Simulation summary

Within SCAN, monoclinic Ga2Se3 is found to have a lattice constant a of 6.717 Å, a lattice constant b of 11.789 Å, a lattice constant c of 6.682 Å and a cell angle β of 108.61 degrees. Measurements on Ga2Se3 (Cc) find a = 6.661, b = 11.652, c = 6.649 Å (X-ray powder diffraction, on the paper's own axes).
Within HSE06, LiV3O8 in P21/m is found to have a computed least direct gap of 3.42 eV.
Within PBE+U, NaCl-type TmTe (valence configuration includes 4f) is found to have a spin moment of Tm of 1.01 μB.
Within optB86b-vdW, rock salt AgCl in Fm-3m is found to have a longitudinal speed of sound of 3.30 km/s, a transverse speed of sound of 1.17 km/s and a Debye temperature of 138 K. In the lab, it shows a longitudinal speed of sound of 3.114 km/s (rock salt, 295 K, Hill average of single-crystal elastic constants, ultrasonic pulse), a transverse speed of sound of 1.194 km/s (rock salt, 293 K, Hill average of single-crystal constants, ultrasonic pulse) and a Debye temperature of 180 K.
CdCl2-type NiCl2 in R-3m was studied in vdW-DF2, where its volume equals 22 Å³ per atom. As measured, NiCl2 (R-3m) has a volume of 20.31 Å³/atom (diffraction).
NaVSi2O6 in C2/c was studied in r2SCAN0, where its volume equals 11 Å³ per atom. As measured, it has a volume of 10.67 Å³/atom (296 K, diffraction).
fluorite EuF2 was studied in r2SCAN+rVV10, where its elastic constant C33 equals 128 GPa, its elastic constant C44 equals 32.1 GPa and its elastic constant C66 equals 32.1 GPa. In experiments on EuF2 (Fm-3m), the C44 is 29.91 GPa (single crystal).
YNiAl in P-62m was studied in PBE0, where its formation energy equals -0.6 eV per atom.
Within vdW-DF3-opt2, IrS2 in Pnma is found to have a volume of 17 Å³ per atom. When it is measured, the volume is 16.54 Å³/atom (diffraction).
zircon-type YbPO4 was studied in PBE (remark: without LO-TO splitting), where its highest zone-center phonon equals 1002 cm⁻¹. Experimentally, YbPO4 (I41/amd) has a highest zone-centre phonon of 1065 cm⁻¹ (295 K, micro-Raman).
Within r2SCAN0, zincite (ZnO) is found to have a computed least direct gap of 3.57 eV. In experiments on ZnO (P63mc), the band gap is 3.2 eV (wurtzite).
Within vdW-DF2, Dy4GaSbS9 in Aea2 is found to have a lattice constant a of 13.876 Å, a lattice constant b of 14.284 Å and a lattice constant c of 14.514 Å. In experiments on Dy4GaSbS9 (Aea2), a = 13.476, b = 13.81, c = 14.011 Å (293 K, diffraction, on the paper's own axes).
Bi4O3(BO3)2 in P21/c was studied in r2SCAN+D3, where its electronic permittivity equals 5.05.
rock salt CaO was studied in vdW-DF-cx, where its bulk modulus equals 114 GPa. Measurements on it find a bulk modulus of 105.9 GPa (polycrystal, 298 K, adiabatic).
Within LAK, NaCl-type NaBr is found to have an elastic constant C33 of 51.7 GPa, an elastic constant C44 of 12.5 GPa and an elastic constant C66 of 12.5 GPa. In experiments on it, the C44 is 9.96 GPa (cubic, single crystal, 298 K).
Pb2Nb2O3(SeO3)4 in C2/c was studied in PBE, where its computed least direct gap equals 2.88 eV.
CaGa2O4 in Pna21 was studied in r2SCAN, where its static dielectric constant equals 12. Experiment gives CaGa2O4 (phase not stated) a static permittivity of 10.6 (ceramic, microwave frequency, sintered at 1275 C).
zinc blende BP in F-43m was studied in SCAN, where its lattice constant a equals 4.525 Å. Experimentally, BP (F-43m) has a = 4.538 Å (zincblende, 298 K).
Within HSEsol, YNiAl2 in Cmcm is found to have a volume of 17 Å³ per atom.
Ca12Al14O33 in I-4 was studied in r2SCAN0 (remark: the highest of several in any direction), where its LO phonon at Γ equals 959 cm⁻¹.
Within LC-ωPBE, KH3Se2O6 in Pbcn (on the r2SCAN+rVV10 structure) is found to have a computed least direct gap of 11.68 eV. As measured, it has an optical gap of 4.88 eV (single crystal, 293 K, optical absorption edge).
Within HSE06+D3, BaEu2ZnO5 in Pnma (remark: in its own antiferromagnetic order) is found to have a magnetic moment of 0.0 μB per atom.
B2 CoAl in Pm-3m was studied in vdW-DF-cx, where its bulk modulus equals 191 GPa. Measurements on it find a bulk modulus of 162 GPa (CsCl type).
W in Im-3m was studied in r2SCAN+D4, where its longitudinal speed of sound equals 5.32 km/s, its transverse speed of sound equals 2.92 km/s and its Debye temperature equals 386 K. In experiments on it, the longitudinal speed of sound is 5410 m/s (polycrystal, drawn), the transverse speed of sound is 2870 m/s (bcc) and the Debye temperature is 400 K (bcc).